{"compound": "MoAl2", "space_group": "Cmmm", "system": "(010) face, film 12.1 angstroms in thickness", "lab value": "bulk MoAl2 (phase not stated): band gap 0 eV (metallic, no gap)", "method": "PW91", "computed band gap [eV]": 0.00}
{"compound": "Ba2LaTaO6", "space_group": "R-3", "method": "r²SCAN", "lattice parameter along the a axis [Å]": 6.156, "c lattice constant [Å]": 14.81}
{"compound": "calcium fluoride (CaF2)", "space_group": "Pnma", "lab value": "a = 6.018, b = 3.614, c = 7.023 Å (single crystal, single-crystal X-ray diffraction, on the paper's own axes)", "method": "GGA-PBE", "lattice parameter along the a axis [Å]": 6.013, "b-axis lattice constant [Å]": 3.645, "c lattice constant [Å]": 7.082}
{"compound": "wurtzite mercury selenide", "space_group": "P63mc", "system": "(11-20) face, film 6.6 angstroms in thickness", "method": "GGA-PBE", "surface energy σ [J m⁻²]": 0.11}
{"compound": "In3GaN3As", "space_group": "Cm", "system": "S substituting for N (site 1 of 3), under +1% of biaxial strain in the (11-20) plane (on the ordered crystal's own axes), 8.33% S", "method": "GGA-PBEsol", "lattice parameter along the a axis [Å]": 6.245, "b-axis lattice constant [Å]": 3.654, "c lattice constant [Å]": 12.43, "avg. dopant–NN distance (4 neighbors) [Å]": 2.499, "volumetric strain based on volume per atom [%]": 3.653}
{"compound": "silicon-XII", "system": "(11-20) face, 11.7 Å film with H-terminated surfaces", "lab value": "bulk Si (diamond cubic, Fd-3m): band gap 1.1 eV", "method": "GGA-PBEsol", "computed band gap [eV]": 0.48}
{"compound": "ZrSn2GeO8", "space_group": "I-4", "method": "GGA-PBEsol", "ρ [g cm⁻³]": 6.717, "average distance from each atom to its closest neighbor [Å]": 1.933, "lattice parameter along the a axis [Å]": 4.989, "c lattice constant [Å]": 10.51, "Zr–neighbour distance averaged over the 4 closest atoms [Å]": 2.078, "Sn–neighbour distance averaged over the 4 closest atoms [Å]": 2.088}
{"compound": "hexagonal zinc sulfide", "system": "(10-10) face, film 6.7 angstroms in thickness", "lab value": "ZnS (phase not stated): electron affinity 3.9 eV (300 K)", "method": "GGA-PBE", "electron affinity [eV]": 3.68}
{"compound": "rock-salt lead selenide", "space_group": "Fm-3m", "system": "(110) face, film 8.7 angstroms in thickness", "method": "GGA-PBE", "surface energy σ [J m⁻²]": 0.25}
{"compound": "hexagonal sodium bismuthide", "space_group": "P63/mmc", "system": "(0001) face, film 5.6 angstroms in thickness", "method": "r²SCAN", "surface energy σ [J m⁻²]": 0.36}
{"compound": "gamma-CuTi-type ZrAg", "system": "(001) face, film 19.6 angstroms in thickness", "method": "GGA-PBEsol", "average distance from each atom to its closest neighbor [Å]": 2.867, "film thickness measured between the outermost atomic centers [Å]": 17.52, "minimum atomic pair distance r_min [Å]": 2.838}
{"compound": "Sn3PbO4", "system": "neutral point defect V(Sn) (site 1 of 2) in a sheet, 32-atom supercell", "method": "r2SCAN+rVV10", "remark": "doubtful", "electron affinity [eV]": 5.11}
{"compound": "ZrTi3S6O2", "space_group": "Amm2", "method": "GGA-PBEsol", "remark": "doubtful: the cell and its end members may not have kept one structure", "mixing enthalpy with respect to Cmmm ZrTi3O8 and Cmmm ZrTi3S8 [meV atom⁻¹]": 80.66}
{"compound": "Mg5ZnO6", "space_group": "C2/m", "method": "GGA-PBE", "lattice parameter along the a axis [Å]": 13.14, "b-axis lattice constant [Å]": 3.019, "c lattice constant [Å]": 6.032, "ρ [g cm⁻³]": 4.033, "average distance from each atom to its closest neighbor [Å]": 2.124, "interaxial angle β in the conventional cell [°]": 103.3}
{"compound": "TiO2", "system": "(001) film, about 9 Å thick", "method": "DFT-LDA", "lattice parameter along the a axis [Å]": 4.543, "average distance from each atom to its closest neighbor [Å]": 1.795, "separation of the outermost nuclei along the surface normal [Å]": 7.505}
{"compound": "β-gallium oxide", "system": "(100) face, film 11.9 angstroms in thickness", "method": "PBE0@PBE", "E_vac − E_VBM [eV]": 8.78}
{"compound": "MgCdS2", "space_group": "R3m", "system": "(11-20) face, film 8.1 angstroms in thickness", "method": "GGA-PBEsol", "surface energy σ [J m⁻²]": 0.52}
{"compound": "Ca4Te3Se", "space_group": "Pm-3m", "method": "GGA-PBEsol", "atomic volume [Å³/atom]": 29.9}
{"compound": "δ′-niobium nitride", "space_group": "P63/mmc", "system": "(10-10) face, film 5.1 angstroms in thickness", "lab value": "NbN (phase not stated): work function 3.92 eV", "method": "GGA-PBE", "electron work function [eV]": 3.53}
{"compound": "CoFe", "space_group": "P21/m", "system": "(010) face, film 10.0 angstroms in thickness", "method": "GGA-PBE", "density of states N(E) averaged over approximately EF ± 0.2 eV [states/eV per atom]": 0.916, "spin polarization around the Fermi energy [%]": -68.05, "largest local magnetic moment (spin contribution) [μB]": 2.796}
{"compound": "titanium orthosilicate (TiSiO4)", "space_group": "Pnc2", "system": "neutral point defect V(Ti), 24-atom cell, chemical potentials of the pure elements", "method": "WC", "ΔEf [eV]": 14.76}
{"compound": "Ba2TiTaO6", "space_group": "P4/mmm", "system": "neutral O interstitial, 30-atom cell, from the pure elements", "method": "MACE-MPA-0 (machine-learned potential)", "ΔEf [eV]": -1.05}
{"compound": "GaAlB2N4", "space_group": "P3m1", "system": "Cd substituting for Ga, 1 in 4", "method": "GGA-PBE", "remark": "doubtful", "substitution energy [eV]": 4.45}
{"compound": "ScAuGe", "space_group": "P63mc", "lab value": "a = 4.308, c = 6.846 Å (diffraction)", "method": "GGA-PBE", "lattice parameter along the a axis [Å]": 4.365, "c lattice constant [Å]": 6.905}
{"compound": "Al4SbAs3", "space_group": "P-43m", "method": "PBE+D3(BJ)", "E_form [eV per atom]": -0.33}
{"compound": "Al8AsP3Sb4", "space_group": "R3m", "method": "GGA-PBEsol", "E_form [eV per atom]": -0.25}
{"compound": "CdSn2Cl6", "space_group": "P-31m", "method": "GGA-PBEsol", "E_form [eV per atom]": -1.01}
{"compound": "BSbO4", "space_group": "I-4", "system": "neutral point defect Li(i), 24-atom cell, chemical potentials of the pure elements", "method": "GGA-PBEsol", "ΔEf [eV]": -2.76}
{"compound": "WMoSi4", "space_group": "C2/m", "method": "GGA-PBEsol", "density of states N(E) averaged over approximately EF ± 0.2 eV [states/eV per atom]": 0.087}
{"compound": "TiRhCoAl", "space_group": "P4mm", "system": "(110) face, film 6.4 angstroms in thickness", "method": "GGA-PBEsol", "electron work function [eV]": 4.75}
{"compound": "LiBi7SbInTe14", "space_group": "Pm", "method": "PBE+D3(BJ)", "atomic volume [Å³/atom]": 32.0}
{"compound": "rock-salt niobium carbide", "system": "(001) face, film 8.9 angstroms in thickness", "lab value": "NbC (Fm-3m): mean surface energy 2.35 J/m²", "method": "PET-OMAD-S (machine-learned potential)", "surface energy σ [J m⁻²]": 1.44}